Calculations on monoclinic CuInW2O8 in C2/c with DFT (PBEsol) yield an atomic volume of 11.5 Å³/atom. In the lab, it shows a volume of 11.68 Å³/atom (diffraction).
With DFT (LDA), we obtain for hexagonal PbMg2S3O12 in P6_3/m (remark: doubtful: it includes the strain energy of another functional's geometry) a ΔH_f of -2.06 eV/atom.